First-principles data

We ran MACE-MPA-0 (machine-learned potential) on Ba2AlTaO6 (space group P4/mmm) and found that its volume is 13.4 Å³ per atom. Measurements on BaTiO3 (P4mm) find a band gap of 3.3 eV (tetragonal). When tetragonal barium titanate (space group P4mm) is calculated with HSEsol, the theoretical band gap is 3.23 eV. Measurements on Mg2SnS4 (Pnma) find a = 12.967, b = 7.511, c = 6.226 Å (single crystal, 296 K, single-crystal X-ray diffraction, on the paper's own axes). Measurements on unstrained Mg2SnS4 (orthorhombic, Pnma) find a density of 3.237 g/cm³ (single crystal, calculated from X-ray cell). We ran DFT (PBE) on olivine-type Mg2SnS4 (uniaxially strained by +1.2% along [010]) and found that its lattice constant a is 13.04 Å, its lattice constant b is 7.685 Å, its lattice constant c is 6.259 Å, its density is 3.129 g/cm³, its mean distance to the nearest neighbour is 2.457 Å and its shortest distance from Sn to its first shell of neighbours is 2.390 Å. We ran DFT (PBE) on monoclinic YAl3N4 (yttrium aluminum nitride) (space group Cm) and found that its mean distance from the Y site to its 4 nearest neighbours is 2.172 Å. When monoclinic Ga2 In2 P3 Sb1 (space group Cm) is calculated with SevenNet-l3i5 (machine-learned potential) (remark: without LO-TO splitting), the highest zone-center phonon frequency is 323 cm⁻¹. When trigonal Ge1 Si2 Sn1 (space group P3m1) ((10-10) plane strained biaxially by -1.2%) is calculated with DFT (PBE), the density of states within about 0.2 eV of the Fermi level is 0.029 states/eV per atom, the energy relative to the unstrained cell is 3.349 meV/atom and the mean in-plane stress, positive in tension is -1.773 GPa. We ran PBE+D3(BJ) on monoclinic Ga2 Sb2 Se1 Te5 (space group Cm) and found that its mean distance from the Ga site to its 6 nearest neighbours is 2.899 Å. When cubic Zr-Co-Bi compound ZrCoBi (space group F-43m) is calculated with DFT (PBEsol), the lowest optical phonon at the zone centre (negative if imaginary) is 178.7 cm⁻¹, the mean electronic relative permittivity is 20.11, the long-wavelength refractive index (mean over directions) is 4.484 and the birefringence (extraordinary less ordinary index) is 0.000. When monoclinic O4 Si1 Sn1 (space group P21/c) is calculated with TPSS, the mean electron effective mass is 0.28 electron masses. When orthorhombic BiOBr (bismuth oxybromide) (space group Pnma) ((001) plane strained biaxially by +0.75%) is calculated with DFT (PBEsol), the static dielectric constant is 25.8. Experiment gives HfN (rock salt, Fm-3m) a bulk modulus of 306 GPa. We ran PET-OMat-S (machine-learned potential) on hexagonal HfN (hafnium nitride) (space group P63/mmc) and found that its bulk modulus is 239 GPa. When monoclinic Mn1 P2 S6 V1 (space group C2) is calculated with rVV10, the formation energy is -0.57 eV per atom. We ran DFT (PBE) on a sheet of MoSnS4 (molybdenum tin sulfide) and found that its work function is 5.76 eV. We ran DFT (PBEsol) on monoclinic Pb2 Se3 Te1 Zn2 (space group Pm) and found that its density is 6.775 g/cm³, its mean distance to the nearest neighbour is 2.571 Å, its lattice constant a is 7.201 Å, its lattice constant b is 4.164 Å, its lattice constant c is 7.809 Å and its β of the conventional cell is 107.8 °. We ran r2SCAN meta-GGA on hexagonal Ag-In compound AgIn (space group P-6m2) (remark: without LO-TO splitting) and found that its highest zone-center phonon frequency is 150 cm⁻¹. We ran DFT (PBEsol) on tetragonal C1 Si9 (space group I-4) and found that its formation energy is 0.05 eV per atom. In the lab, HfFeGe (P-62m) shows a = 6.56, c = 3.725 Å (single crystal, single-crystal X-ray diffraction). We ran DFT (PBE) on hexagonal HfFeGe (hafnium iron germanide) (space group P-62m) and found that its density is 11.06 g/cm³, its mean distance to the nearest neighbour is 2.554 Å, its lattice constant a is 6.682 Å, its lattice constant c is 3.576 Å and its mean distance from the Hf site to its 15 nearest neighbours is 3.018 Å. When tetragonal Fe1 Ge2 O6 Ta1 (space group P4/mmm) is calculated with DFT (PBE), the theoretical band gap is 0.00 eV. When rhombohedral Re-Fe-Pt-Ga compound ReFePt4Ga2 (space group R-3m) is calculated with DFT (PBEsol) (remark: doubtful), the density of states within about 0.2 eV of the Fermi level is 0.908 states/eV per atom, the spin polarisation near the Fermi level is -27.37 % and the largest spin moment on one atom is 3.014 μB. When trigonal GaAl2As3 (gallium aluminum arsenide) (space group P3m1) is calculated with GFN1-xTB (tight binding), the volume is 22.4 Å³ per atom. We ran SevenNet-0 (machine-learned potential) on TiSnGe2O8 (space group Cmmm) and found that its bulk modulus is 190 GPa. We ran HSEsol on SnGeTi2O8 (space group P3) (at 3 GPa) and found that its theoretical smallest direct gap is 5.442 eV. When monoclinic I1 Ni2 P1 (space group Cm) ((001) plane strained biaxially by +3.6%, remaining dimensions unchanged) is calculated with DFT (PBE), the density of states within about 0.2 eV of the Fermi level is 0.732 states/eV per atom, the energy relative to the unstrained cell is 29.34 meV/atom and the mean in-plane stress, positive in tension is 6.650 GPa. When monoclinic Bi1 S3 Sb1 (space group C2/m) is calculated with PBE+D3(BJ), the formation energy is -0.38 eV per atom. We ran DFT-LDA on monoclinic Ge1 O8 Si1 Zr2 (space group C2/m) and found that its formation energy is -3.08 eV per atom. As measured, ZnAg (Pm-3m) has a C11 of 101.9 GPa (ultrasonic pulse-echo data of Matsuo 1980). We ran DFT (PBEsol) on B2 ZnAg and found that its density of states within about 0.2 eV of the Fermi level is 0.240 states/eV per atom, its mean Fermi velocity is 14.14 10⁵ m/s, its shear modulus (Hill average) is 27.95 GPa, its Young's modulus (Hill average) is 77.60 GPa, its elastic constant C11 is 123.7 GPa and its elastic constant C12 is 111.8 GPa. When rhombohedral RhCo3Si4 (rhodium cobalt silicide) (space group R3) is calculated with DFT (PBE), the volume is 11.5 Å³ per atom. Experimentally, CaSi (Cmcm) at ambient pressure has a melting point of 1324 °C, or 1597 K. We ran DFT (PBEsol) on CrB-type calcium monosilicide (pressurized to 2 GPa) and found that its density of states within about 0.2 eV of the Fermi level is 0.462 states/eV per atom and its melting point is 1655 K. When hexagonal As2 Mg4 Se1 (space group P-6m2) is calculated with optB88-vdW, the mean electron effective mass is 0.10 electron masses. When WS2 (P63/mmc) is measured, the bulk modulus is 61 GPa. We ran DFT (PBEsol) on WS2 (space group Fd-3m) and found that its bulk modulus is 89 GPa. In experiments on HfTiO4 (orthorhombic alpha-PbO2 type, disordered, Pbcn), the formation enthalpy is -2034 kJ/mol, or -3.513 eV/atom (powder, 298 K, oxide-melt solution calorimetry with tabulated oxide enthalpies). We ran SCAN on orthorhombic HfTiO4 (hafnium titanate) (space group Pmmn) (remark: doubtful: it includes the strain energy of another functional's geometry) and found that its formation energy is -3.55 eV per atom. When InGaNAs (space group R3m) (at 2 GPa) is calculated with DFT (PBE), the lattice constant a is 3.782 Å, the lattice constant c is 18.62 Å, the density is 5.906 g/cm³, the mean distance to the nearest neighbour is 2.144 Å, the shortest distance from As to its first shell of neighbours is 2.395 Å and the longest distance from As to its first shell of neighbours is 2.643 Å.